Calculated properties

When HfZrN2 (P4/nmm) (on the lattice of HfTiN2) is calculated with TPSS, the calculated bandgap is 0.00 eV.
We ran GGA-PBE on Sn₄GeSi₃ (Pmm2) (+1.2% biaxial strain in the (010) plane) and found that its calculated bandgap is 0.00 eV.
When Mn₃Fe₃Si₂ (P6̄m2) is calculated with r²SCAN, the calculated bandgap is 0.00 eV.
We ran GGA-PBE on Pb₂TiSnO₆ (P4mm) (+3.6% biaxial strain in the (110) plane, other dimensions held) and found that its calculated bandgap is 1.18 eV.
When In₈Te₃Se₃S₂ (P3m1) is calculated with HSE06@PBE, the calculated bandgap is 0.59 eV.
When Ga₅AlP₅As (Cm) (+1% biaxial strain in the (001) plane, other dimensions held) is calculated with vdW-DF2, the calculated bandgap is 0.81 eV.
We ran HSE03 on GaB₃N₂P₂ (Pmm2) and found that its calculated bandgap is 1.00 eV.
We ran PBE+rVV10L on C (R-3m) and found that its calculated bandgap is 0.00 eV. Experiment gives C (phase not stated) a band gap of 5.4 eV.
When Al₃As₂Sb (Imm2) is calculated with HSE06@PBE, the calculated bandgap is 1.65 eV.
We ran GW (G0W0@LDA) on cubic perovskite strontium titanium trioxide (+2% biaxial strain in the (001) plane, other dimensions held) and found that its calculated bandgap is 3.30 eV. Experimentally, unstrained SrTiO3 (perovskite, Pm-3m) has a band gap of 3.3 eV.
We ran LDA on Hf₃WTi₂N₆ (C2/m) and found that its calculated bandgap is 0.00 eV.
When W₃ReSe₈ (Pmm2) is calculated with rev-vdW-DF2, the calculated bandgap is 0.00 eV.
When InAlO₃ (R3̄c) is calculated with HSE06@PBE, the calculated bandgap is 3.78 eV.
We ran GGA-PBE on Ga₆AlSb₇ (R3m) (+0.8% uniaxial strain along [0001]) and found that its calculated bandgap is 0.00 eV.
We ran rev-vdW-DF2 on AlBN₂ (R3m) (at 5 GPa) and found that its calculated bandgap is 3.25 eV.
When Co₃NiSi₈ (Pm3̄m) (at 16 GPa) is calculated with GGA-PBEsol, the calculated bandgap is 0.00 eV.